First-principles data

trigonal Ca₂In₂S₅ (P-3m1) was studied in rVV10, where its me* equals 0.17 m_0.
tetragonal ordered Zn₀.₂₅Hg₀.₇₅Se (I-42m) (lattice fixed to that of CdHg₃Se₄) was studied in HSE06 hybrid DFT, where its calculated smallest valence-to-conduction band gap at the same k-point equals 0.219 eV.
Within PET-OMAD-S (machine-learned potential), rhombohedral K₄CdAs₂ (R-3m) is found to have an elastic constant C44 of 4.66 GPa, a Poisson's ratio (Hill) of 0.293, a speed of sound (longitudinal, polycrystalline) of 3.038 km/s, a speed of sound (shear waves, polycrystal) of 1.645 km/s and an elastic-constant Debye temperature TD of 163.4 K.
monoclinic Ba₄SrAu₂S₇O (Cm) was studied in MACE-MPA-0 (machine-learned potential), where its ΔEf equals -1.42 eV per atom.
Within DFT (PBEsol), tetragonal Ga₂S₂Te (I4₁md) (uniaxially strained by -1.5% along [100]) is found to have a total (electronic + ionic) dielectric constant of 9.6.
tetragonal ordered Mg₀.₂₅Cd₀.₇₅S (P-4m2) was studied in r2SCAN meta-GGA (remark: without LO-TO splitting), where its highest-frequency Γ mode without LO–TO splitting equals 358 cm^-1.
rhombohedral Pd₃Si₂ (R-3m) (biaxial ε∥ = +2.4%, (0001) plane) was studied in BLYP, where its calculated electronic band gap equals 0.00 eV.
As measured, TiN (Fm-3m) has a volume of 9.51 Å³/atom (diffraction). rock-salt TiN (Fm-3m) was studied in PET-OMAD-S (machine-learned potential), where its mean atomic volume equals 9.3 Å^3/atom.
Within DFT (PBEsol), zinc blende cobalt mononitride (uniaxially strained by -1.5% along [110]) is found to have a mean atomic volume of 9.2 Å^3/atom.
Within DFT (PBEsol), rhombohedral ordered ZnS₀.₈Te₀.₂ (R3m) (at 3 GPa) is found to have a calculated smallest valence-to-conduction band gap at the same k-point of 0.245 eV.
tetragonal TiMo₂Pt (P4₂/mmc) was studied in r2SCAN meta-GGA, where its ΔEf equals -0.34 eV per atom.
Within WC, orthorhombic SrSnSSe (Pmm2) is found to have a mean atomic volume of 27.3 Å^3/atom.